Calculated properties

[HSE06] La2YLuO6 (Pm), +0.8% biaxial strain in the (100) plane: calculated direct gap E_g,dir = 5.563 eV
[TASK] tetragonal TiWO5 (I4mm, tetragonal), keeping the SnWO5 lattice: calculated direct gap E_g,dir = 1.325 eV
[HSE06@PBE] monoclinic InNbO2Te2 (P21, monoclinic), uniaxially strained by +2% along [001], zero transverse strain: calculated direct gap E_g,dir = 1.084 eV
[PBEsol] orthorhombic caesium lead bromide (Amm2, orthorhombic), +1.2% axial strain in the [010] direction: calculated direct gap E_g,dir = 1.677 eV
[HSEsol] Sc2S2Se (I-4m2): calculated direct gap E_g,dir = 1.302 eV
[vdW-DF-C09] wurtzite GaP (P63mc): calculated direct gap E_g,dir = 1.270 eV [lab value: GaP (P63mc): band gap = 2.19 eV (nanostructure, film, 10 K, photoluminescence excitation)]
[r²SCAN] rhombohedral ordered YIn0.5Ga0.5O3 (R3, rhombohedral), at 8 GPa: calculated direct gap E_g,dir = 3.809 eV
[PBE] tetragonal ordered Zr0.5Hf0.5O2 (P-4m2, tetragonal), +2% isotropic strain within the (001) plane: calculated direct gap E_g,dir = 3.973 eV